DFT results

- HfNi3 [Pm-3m]: r2SCAN meta-GGA bulk modulus K 198 GPa
- Ag2AuGe2Si3P6 [Cm]: Boltzmann equation in r2SCAN (remark: without scattering by electrons; metallic, and in good metals electrons carry most of the heat; the lattice part leaves out scattering by electrons, so may be too high) ratio of maximum to minimum directional lattice thermal conductivity at 300 K from the Boltzmann transport equation with the r2SCAN functional 1.94, smallest principal value of the lattice thermal conductivity tensor at 300 K from the Boltzmann transport equation with r²SCAN 2.80 W/m-K, average lattice thermal conductivity at 300 K from the Boltzmann transport equation with r2SCAN 3.72 W/m-K
- AlAs2Sb [Pnma]: r2SCAN+rVV10 bulk modulus K 47 GPa
- yttrium oxide fluoride [P4/n]: r2SCAN meta-GGA crystallographic density D_x 5.06 g/cm3, energy relative to the most stable decomposition products 33 meV atom⁻¹, cohesive energy E_c 6.77 eV atom⁻¹ [experiment: YOF (phase not stated): density = 5.18 g/cm³]
- BiO2Tl [I-4]: r2SCAN meta-GGA formation energy per atom -1.07 eV atom⁻¹
- MgPdI4 [P-1]: DFT-LDA bulk modulus K 19 GPa
- molybdic anhydride [P6_3]: HSE06 hybrid DFT computed band gap 3.73 eV [experiment: MoO3 (Pnma): band gap = 2.8 eV (powder, diffuse reflectance)]
- Cs4Pd [Cmcm]: r2SCAN+rVV10 formation energy per atom 0.03 eV atom⁻¹
- La2CuFeO6 [R-3], (01-15) surface: r2SCAN meta-GGA (remark: may be polar) surface formation energy 1.27 J/m²
- Al3O8PbSiTl [Pc], temperature: 300: Boltzmann equation in the hybrid HSE06 direction-averaged lattice thermal conductivity κ_lat at 300 K from the HSE06 phonon BTE 1.38 W/m-K, phonon thermal conductivity κ_ph in the direction where it is lowest, from the Boltzmann equation with HSE06 at 300 K 1.24 W/m-K, HSE06 Boltzmann-transport lattice thermal conductivity anisotropy (highest/lowest direction) at 300 K 1.19, HSE06 average phonon linewidth-to-frequency ratio at 300 K 4.9 %, coherence fraction κ_C/κ_L at 300 K (HSE06, BTE) 45.01 %
- Ti2B2C [P63/mmc], (20-23) surface: GGA-PBEsol surface formation energy 3.63 J/m²
- CMoN2Ta2 [Amm2]: r2SCAN meta-GGA net spin moment 0.00 Bohr magnetons per atom
- InKP [C2/m]: r2SCAN+rVV10 bulk modulus K 32 GPa
- Hf4K2Mo3O24Si3 [C2]: r2SCAN meta-GGA volume per atom 16.6 A^3/atom
- CaH6Ni2Sr [P4/mmm]: r2SCAN meta-GGA transparency bandwidth above the lowest plasmon energy 0.09 eV, hyperbolic bandwidth 0.00 eV, chroma 18, CIE L* 44, red–green coordinate a* -1, CIELAB b* -18
- FeNiSb6 [C2/m]: r2SCAN with spin-orbit coupling r²SCAN bandgap E_g with SOC 0.00 eV
- AsSr [P-62m]: r2SCAN meta-GGA r2SCAN-calculated ε_inf 7.34
- NbTi2 (11-20) surface [P6/mmm]: r2SCAN meta-GGA surface formation energy 2.19 J/m²
- BCNiSm (001) surface [P4/nmm], no spin: r2SCAN meta-GGA surface formation energy 1.36 J/m²
- bismuth monoselenide [C2/m]: rev-vdW-DF2 crystallographic density D_x 7.66 g/cm3, energy relative to the most stable decomposition products 254 meV atom⁻¹, DOS(E_F) 0.40 per eV per atom [experiment: BiSe (hexagonal, P-3m1): density = 8.4 g/cm³]
- HfOs4Sc2Ta [P4/mmm]: r2SCAN meta-GGA net spin moment 0.00 Bohr magnetons per atom
- Lu2NSn [P6_3/mmc]: r2SCAN meta-GGA r2SCAN electron-phonon resistivity at 300 K in the lowest-resistivity direction 15.59 μΩ-cm, resistivity ratio of the least conductive to the most conductive direction at the r2SCAN level 5.38, r2SCAN electron-phonon resistivity at 77 K in the Ziman approximation 3.70 μΩ-cm, r2SCAN phonon-limited TCR at 300 K 0.369 % per K, r2SCAN Drude scattering time τ at 300 K 13.0 fs, intraband plasma energy at the r2SCAN level 4.19 eV
- KTeTl (001) surface [Pnma]: r2SCAN+rVV10 surface formation energy 0.26 J/m²
- N4Sc2W [Fd-3m]: an optimally tuned hybrid with spin-orbit coupling computed band gap 1.76 eV